crystal  symmetry  case  observed  theory  remark  result
trigonal Sn2TiS6  P-3m1, trigonal  Sn-site Zr, 1/8 substitution  -  vdW-DF-cx  doubtful: it includes the strain energy of another functional's geometry  substitutional energy -3.10 eV
chalcopyrite GaCuSe2  -  (110) surface plane, d_slab = 8.0 Å  -  GGA-PBE  -  surface energy 0.32 J/m^2
MoPt2-type Pt2W  -  neutral Pt monovacancy, Pt-rich case, periodic cell with 27 atoms  -  PET-OMat-S (machine-learned potential)  -  defect formation enthalpy ΔH_f 2.48 eV
cubic Cr2NiSe4  Fd-3m, cubic  -  -  RPBE  doubtful: it includes the strain energy of another functional's geometry  ΔH_f -0.41 eV/atom
hcp Ti  -  (11-20) surface plane, d_slab = 8.8 Å  Ti (P63/mmc): mean surface energy 1.7 J/m²  MEAM (force field)  -  surface energy 2.35 J/m^2
orthorhombic Sb2S3  Pnma, orthorhombic  2D slab, 2-layer stack  bulk Sb2S3 (Pnma): band gap 1.68 eV  r2SCAN+D4  -  theoretical band gap 1.44 eV
Au3In2Sb  C2/m  -  -  MACE-MPA-0 (machine-learned potential)  -  cell volume per atom 22.4 Å³/atom
Ga3Te2Se  -  2D slab  -  GGA-PBE  -  IP 5.09 eV
LiGa3  Pm-3m  Hf substituting for Li, 1 in 8  -  GGA-PBEsol  -  N(E) within ~0.4 eV of E_F 0.349 states/eV per atom
rhombohedral Mo2P2O  R-3m, rhombohedral  (0001) surface plane, d_slab = 18.6 Å  -  r²SCAN  doubtful: it includes the strain energy of another functional's geometry  surface energy 0.66 J/m^2
Zr2N2ClBr  R3m  sheet, 1 layer  -  r²SCAN  doubtful  EA 4.82 eV
W2Se3Te  Cm  neutral Te-on-W antisite (site 2 of 3), 24-atom cell, from the pure elements  -  rVV10  -  defect formation enthalpy ΔH_f 3.78 eV
trigonal Sn2MgBr6  P-31m, trigonal  (10-10) surface plane, d_slab = 6.2 Å  -  GGA-PBEsol  -  theoretical E_g^dir 2.424 eV
monoclinic Bi4SeTe5  Pm, monoclinic  2D slab, 2-layer stack  -  PBE+D3(BJ)  doubtful  EA 4.68 eV
half-Heusler BiNiY  -  -  a = 6.408 Å (powder XRD)  GGA-PBEsol  -  unit-cell edge length a 6.390 Å
WMoSi4  C2/m  (100) surface, 11.7 Å film  -  GGA-PBE  doubtful: it includes the strain energy of another functional's geometry  surface energy 2.48 J/m^2